r²SCAN+U+rVV10 run on barium copper oxide BaCu₃O₄ (space group Cmmm), (001) surface finished: ionisation energy = 2.57 eV
r²SCAN run on calcium nickel germanide Ca₆Ni₁₆Ge₇ (space group Fm3̄m) finished: formation energy per atom = -0.37 eV/atom
r²SCAN run on barium aluminum carbide BaAl₂C₂ (space group Amm2) finished: density = 4.38 g/cm^3, E_hull (compound itself excluded from the hull) = 58 meV/atom, crystal binding energy relative to isolated atoms = 5.06 eV/atom
r²SCAN run on intermetallic TaW₃ (space group C2/m) finished: bulk modulus K = 290 GPa
r²SCAN run on Aurivillius-phase Ta₂Bi₂PbO₉ (space group Cmc2₁) finished: volume per atom = 14.0 Å³ per atom
r²SCAN run on Ta₄Hf₃ScBa₈O₂₄ (space group P3m1) (remark: the magnetic order is undecided) finished: magnetic moment per atom = 0.03 Bohr magnetons per atom
r²SCAN run on bismuth gallium oxide Bi₂Ga₄O₉ (space group Pbam) finished: modulus of rigidity (G) = 57 GPa, elastic modulus (E) = 145 GPa
r²SCAN+rVV10 run on sodium lutetium bismuth telluride Na₂LuBiTe₄ (space group Imma) finished: volume per atom = 31.1 Å³ per atom
HSE run on tungsten sulfoselenide (space group P321) finished: calculated minimum direct energy gap = 1.69 eV; vs observed: WSeS (alloy, P63/mmc): optical gap 1.77 eV (1 layer, micro-photoluminescence peak)
r²SCAN run on indium tungsten nitride InW₂N₃ (space group P6̄m2) finished: density = 12.17 g/cm^3, E_hull (compound itself excluded from the hull) = 18 meV/atom, crystal binding energy relative to isolated atoms = 5.90 eV/atom, density of states at the Fermi energy = 0.23 per eV per atom
r²SCAN run on TiV2Tc2Co (space group P42/mmc) finished: bulk modulus K = 224 GPa
r²SCAN+rVV10 run on In3AsSe2 (space group P3m1) finished: density = 5.49 g/cm^3, E_hull (compound itself excluded from the hull) = 30 meV/atom, crystal binding energy relative to isolated atoms = 3.26 eV/atom
HSE run on La3IrO6 (space group P21/c) finished: calculated Eg = 3.38 eV
r²SCAN run on K4Cu2Te2S (space group P-1), (101) surface finished: surface energy = 0.24 J/m²
HSE run on lanthanum tantalum vanadium oxide LaTa₂VO₉ (space group Pna2₁) finished: calculated Eg = 3.44 eV
r²SCAN run on CaBAsO₅ (space group C2/c) finished: formation energy per atom = -2.22 eV/atom